Simulation summary

At the GGA-PBEsol level, LaZnSi in No. 129 shows a bulk elastic modulus of 56 GPa.
Experiment gives ScBr3 (R-3) an optical gap of 3.5 eV (p to d band edge, approximate, optical absorption). According to GGA-PBEsol, ScBr3 in No. 221 has a calculated Eg (direct) of 2.473 eV.
According to r2SCAN+SOC, TaNbMo8 in No. 65 has a formation energy from the elements of -0.09 eV atom⁻¹.
According to GGA-PBEsol, Ru3Si in Fm-3m (on the lattice of Fe3Si) has a lowest zone-center optical phonon frequency (negative if imaginary) of 177.1 cm-1.
At the r²SCAN level, Al4S2TeSe3 in P1 shows a cell volume per atom of 25.7 Å³ per atom.
According to HISS+SOC, MgCd3Hg2S6 in No. 156 has a cell volume per atom of 24.7 Å³ per atom.
Measurements on CaO (Fm-3m) find a formation enthalpy of -151.9 kcal/mol (cubic). At the MACE-MPA-0+D3(BJ) (machine-learned potential) level, CaO shows a formation energy from the elements of -3.25 eV atom⁻¹.
According to r²SCAN, Sn2PbSi in I-42d has a unit-cell parameter a of 6.393 Å, a unit-cell edge length c of 12.63 Å, a mass density of 6.083 g/cm³, a mean nearest-neighbor separation of 2.694 Å and a mean separation ⟨d⟩ between silicon and its 4 closest neighbors of 2.624 Å.
At the GGA-PBEsol level, SrCaAl4O8 in No. 216 shows a calculated energy band gap of 3.55 eV.
According to HISS, Ta2GaAl in C2 has an electronic density of states near the Fermi level (within about 0.4 eV) of 0.320 states/eV per atom.
According to GGA-PBEsol, WRuCoPt in No. 47 has a net magnetic moment μ of 0.09 μ_B/atom.
At the r²SCAN level, Cu2MnSiS3Te in Cm (remark: not the ground state) shows a highest spin magnetic moment among all atomic sites of 4.337 μ_B.
According to HSE06, Sn4CdS3Se2 in No. 107 has a formation energy from the elements of -0.41 eV atom⁻¹.
At the LDA level, In2Ga5N4As3 in Cm shows an electronic density of states near the Fermi level (within about 0.4 eV) of 0.079 states/eV per atom.
At the r²SCAN level, Al2HfN in No. 71 shows a formation energy from the elements of -0.60 eV atom⁻¹.
In the lab, unstrained NbTe2 (C2/m) shows a volume of 26.20 Å³/atom (diffraction). At the r2SCAN+rVV10 level, 1T-NbTe2 in P-3m1 (+1.5% uniaxial strain along [11-20]) shows a cell volume per atom of 27.3 Å³ per atom.